1. GdCd3 in P63/mmc, (10-10) surface, 11.4 Å film: PBEsol+SOC magnetic moment 1.80 μB per atom
2. In8Te3Se3S2 in Pm, Zn_In (site 7 of 8), 1-in-16 replacement: SOGGA11 (remark: doubtful: it includes the strain energy of another functional's geometry) substitution energy 1.14 eV
3. CeKSe4 in P4/nbm: PET-OMat-S (machine-learned potential) volume 28.8 Å³ per atom
4. Ir3Sc3Ge2Si in P31m, neutral V_Ge, supercell of 27 atoms: rMS-RPBEl density of states within about 0.4 eV of the Fermi level 0.458 states/eV per atom
5. α-VNaO3, F_O (2-fold site), 1-in-24 replacement: DFT (PBEsol) (remark: doubtful) calculated widest gap near the Fermi level 2.941 eV; vs measured: undoped VNaO3 (C2/c): band gap = 3.1 eV (powder, 295 K, diffuse reflectance)
6. CoNiSnSb in Pmma: DFT (PBEsol) density of states within about 0.4 eV of the Fermi level 0.678 states/eV per atom, shear modulus (Hill average) 65.97 GPa, Young's modulus (Hill average) 170.9 GPa, highest zone-centre vibration of the computed cell 271.5 cm⁻¹, Poisson's ratio (Hill average) 0.295, longitudinal speed of sound in a polycrystal 5.023 km/s
7. Cr3Si-type AlNb3, Mg_Al, 1-in-16 replacement: r²SCAN+rVV10 density of states within about 0.4 eV of the Fermi level 1.171 states/eV per atom
8. AlB2-type VB2 in P6/mmm, W substituting for V, 12.5% W: DFT (PBEsol) density of states within about 0.4 eV of the Fermi level 0.391 states/eV per atom
9. Ti2MoC3 in Pnma: optB88-vdW density of states within about 0.4 eV of the Fermi level 0.353 states/eV per atom
10. TiZr2S3Se3, Sn_Zr (next to 3 S and 3 Se) in a sheet, 1-in-6 replacement: DFT (PBEsol) (remark: doubtful) ionization energy 5.93 eV
11. MgLa2Rh3Ge4 in P-4m2: hybrid DFT (HSE06) density of states within about 0.4 eV of the Fermi level 0.483 states/eV per atom
12. Y3O4Cl in Cmcm, neutral V_Cl, 32 atoms per supercell, pure elements as reference: DFT (PBEsol) formation energy 4.35 eV
13. Bi2Ba5O2 in P4/mmm: AM05 calculated gap between filled and empty levels 0.166 eV
14. MoBaO4 in P2_1/m: DFT (r2SCAN) formation energy -2.71 eV per atom; vs measured: MoBaO4 (I41/a): formation enthalpy = -370 kcal/mol (298 K)
15. AlOs, slab cut parallel to the (110) plane, ca. 11 Å thick: DFT-LDA calculated band gap 0.00 eV
16. SnSSe in C2/c, freestanding sheet, layer count 2: HISS (remark: doubtful) electron effective mass 0.33 electron masses
17. Sn4Pt3RhCa2 in P-4m2, neutral V_Pt (4-fold site), supercell of 30 atoms: r²SCAN+D3(BJ)+SOC density of states within about 0.4 eV of the Fermi level 0.440 states/eV per atom
18. Pt2MnZr in I4/mmm, neutral V_Zr, supercell of 32 atoms: DFT (PBEsol) density of states within about 0.4 eV of the Fermi level 0.671 states/eV per atom, spin polarisation near the Fermi level -39.18 %, net spin moment of the cell 29.97 μB, largest spin moment on one atom 3.771 μB
19. PdRb2F2Cl2 in Pmm2, neutral Cl_i, supercell of 28 atoms: DFT (PBEsol) calculated widest gap near the Fermi level 1.576 eV, calculated gap between filled and empty levels 0.000 eV
20. ZnHgSSe in Cm, neutral V_Hg (site 2 of 3), 48 atoms per supercell, pure elements as reference: DFT (PBEsol) (remark: doubtful) formation energy 1.22 eV
21. Ni2Zr2Sc(100) in P4/mbm, 14.5 Å thick film: HSE12s (remark: doubtful: it includes the strain energy of another functional's geometry) surface energy 1.61 J/m²
22. Cs2AgAuTe2 in P-6m2, (11-20) surface, 9.5 Å film: hybrid DFT (HSE06) calculated band gap 2.56 eV
23. HfCr3 in C2/m, Ti substituting for Hf (16-fold site), 1 in 9: PET-OMat-S (machine-learned potential) substitution energy 0.05 eV
24. GaAl5P3Sb3 in Pmm2, neutral P-on-Al antisite (next to 4 P), 24-atom cell: DD-RSH-CAM (remark: doubtful) calculated widest gap near the Fermi level 0.421 eV, calculated gap between filled and empty levels 0.421 eV